CaScSe2 [R-3m], (11-20) surface, 3.9 Å film | PET-MAD-S 1.6 (machine-learned potential) | surface energy σ: 0.78 J m-2
TiAu4 [#87], Al_{Au} center, 25% Al | PBEsol+DMFT | highest long-lived on-site d-electron moment in the paramagnetic (PM) phase: 0.329 μB | largest unscreened (instantaneous) d-shell local moment: 1.667 μB
AgCuHgSiS4(100) slab [#82], 13.8 Å film | GGA-PBEsol | work function Φ: 5.46 eV
ZnO2 [Pa-3], Sc substituting for Zn, 1 in 16 | PBEsol+U | total spin magnetic moment of the cell: 0.998 μB | largest atomic spin magnetic moment: 0.138 μB
Sc2RuCo(110) slab [#123], 11.1 Å film | r2SCAN-L (remark: doubtful) | near-Fermi-level density of states (DOS, window half-width ≈ 0.2 eV): 0.827 states/eV per atom
Pd2AuZn3 [#123], Ag_{Pd} center, 25% Ag | r²SCAN | lattice constant a: 2.991 Å | lattice constant c: 9.907 Å | doped-site bond distance d_avg, averaged over the 12 nearest neighbours: 2.787 Å | relative change in volume per atom: 1.726 %
Ag2PbSnCl6 [#146], I_{Cl} center (site 1 of 2), 1 in 24 | optB86b-vdW | calculated largest energy gap near the Fermi level: 2.405 eV | calculated HOMO-LUMO gap: 2.405 eV
RaMnN3 [#63], neutral v_{Mn} center, 30-atom cell | GGA-PBEsol | near-Fermi-level density of states (DOS, window half-width ≈ 0.4 eV): 0.373 states/eV per atom
Hf4ZrS2Se8 [#156], Lu_{Hf} center (site 4 of 4), 1 in 12 | HSE06+D3(BJ) | calculated HOMO-LUMO gap: 0.000 eV
MgGa5O8 [#216] | GGA-PBEsol | formation energy: -1.99 eV atom⁻¹
AlB2P2As(100) slab [#5], 5.1 Å film | HSE12s+SOC | EA: 4.74 eV
Rb2GeClBr3(100) slab [#71], 7.8 Å film | HSE | calculated bandgap energy: 2.31 eV
VMo2CrN4 [#156] | r²SCAN | near-Fermi-level density of states (DOS, window half-width ≈ 0.2 eV): 0.401 states/eV per atom
Ba3Sc2O7 [I4/mmm], neutral Ba vacancy (9-fold site), 60-atom cell, from the pure elements | r²SCAN (remark: doubtful: a missing or small moment may come from starting with too little spin, or none) | defect formation energy: 9.47 eV
CsCl-type TiRu, Ni_{Ru} center, 1 in 16 | HSE | energy of substitution: 2.00 eV
Ti4AlSnC2 [#187], neutral Ti_{Sn} center, 32-atom cell, from the pure elements | OFR2 (remark: doubtful: it includes the strain energy of another functional's geometry) | defect formation energy: 1.13 eV
Ru2Ir3Co2(100) slab [#12], 4.3 Å film | HSE | calculated bandgap energy: 0.00 eV
HfTi3C4 [#64] | r²SCAN | V/N: 11.4 Å³ per atom
MgBe2P2 [P-3m1], (11-20) surface, 10.9 Å film | HSE | EA: 3.50 eV
Y2Pd2Cu3(100) slab [#12], 4.4 Å film | GGA-PBEsol | surface energy σ: 1.32 J m-2
ZnBi2O6(10-10) slab [#162], 9.5 Å film | GGA-PBEsol | ionization potential (IP): 6.86 eV
Sc2Sb2Se3Te3 [Cm] | DFT-LDA | mh* (harmonic average over directions): 0.242 m_e
RaMgSbH [P3m1] | GGA-PBEsol | V/N: 26.1 Å³ per atom
InGa5P3As3 [#25], Ge_{As} center (site 1 of 2), 1 in 6 | GGA-PBEsol | energy of substitution: 1.19 eV
CdSnPSb [#24], vanadium incorporated on the Sn sublattice, 1 in 8 | rMS-RPBEl | total spin magnetic moment of the cell: 1.027 μB | largest atomic spin magnetic moment: 1.648 μB
Co2ZrSi2 [#139], In_{Co} center, 10% In | SCAN | near-Fermi-level density of states (DOS, window half-width ≈ 0.4 eV): 0.540 states/eV per atom
WC-type TaN, Ga_{Ta} center, 1 in 18 | r²SCAN | energy of substitution: 4.58 eV
Li4HfTi3Rh4Pb4 [#215] | MACE-MPA-0+D3(BJ) (machine-learned potential) | polycrystalline shear modulus in the Voigt-Reuss-Hill approximation: 51.76 GPa | Hill-averaged Young's modulus: 138.9 GPa | maximum zone-centre vibrational frequency of the computational cell: 433.8 1/cm | energy of mixing ΔE_mix (reference states: LiHfRhPb and LiTiRhPb, both in space group F-43m): 2.845 meV/atom | Voigt-Reuss-Hill Poisson ratio ν_VRH: 0.342 | isotropic aggregate VP: 4.556 km/s
zeta′-Au5Sn | r2SCAN+SOC | V/N: 18.2 Å³ per atom; vs measured: volume 17.88 Å³/atom (diffraction)
KP2BiS6 [P21], Br substituting for S (site 2 of 6), 1 in 24 | HSE | lattice constant a: 6.741 Å | unit cell dimension b: 7.977 Å | lattice constant c: 9.957 Å | mean nearest-neighbor distance dNN of the dopant site: 2.901 Å | relative change in volume per atom: 3.164 %
Y2OS2 [#14], As_{S} center (5-fold site), 1 in 16 | r2SCAN+D3(BJ)-ATM | total spin magnetic moment of the cell: 1 μB | largest atomic spin magnetic moment: 0.471 μB
MnGaAl [#38], Mo_{Mn} center, 1 in 12 | HSE | near-Fermi-level density of states (DOS, window half-width ≈ 0.4 eV): 0.327 states/eV per atom | spin polarization around the Fermi energy: -10.90 % | total spin magnetic moment of the cell: 34.66 μB | largest atomic spin magnetic moment: 3.765 μB